First-principles data

1. C7H7NO3Se (space group P-1, triclinic): N12 (remark: doubtful: it includes the strain energy of another functional's geometry) ΔHf -0.12 eV per atom
2. cadmium sulfide (space group P42/mnm, tetragonal): Stillinger-Weber (force field) V/N 27.3 Å³ per atom; vs expt.: CdS (F-43m): volume = 24.81 Å³/atom (diffraction)